Computed values

ordered Ge₁.₅Si₁.₅N₄ in #9 / r2SCAN / volume: 11 Å³/atom
Ga2B4N5As in Cm / r2SCAN+rVV10 / volume: 13 Å³/atom
CsTlCl3 in Fm-3m, +1% uniaxial strain along [111] / r2SCAN / volume: 35 Å³/atom
ordered GaSe₀.₆₂₅S₀.₃₇₅ in #156, +0.5% biaxial strain in the (0001) plane / r2SCAN+D3(BJ) / volume: 24 Å³/atom
ordered Ba₀.₅Sr₀.₅TiO₃ in #123, -0.8% uniaxial strain along [001] / PET-MAD-S 1.6 (machine-learned potential) / volume: 12 Å³/atom
CdHgO2 in P4/mmm / PBE / volume: 14 Å³/atom [experiment: CdHgO2 (C2/m): volume = 15.04 Å³/atom (diffraction)]
ZnGeO₂ in #36 / MACE-MPA-0 (machine-learned potential) / volume: 13 Å³/atom
SnSi9 in I-4m2, +0.5% uniaxial strain along [001] / PBEsol / volume: 21 Å³/atom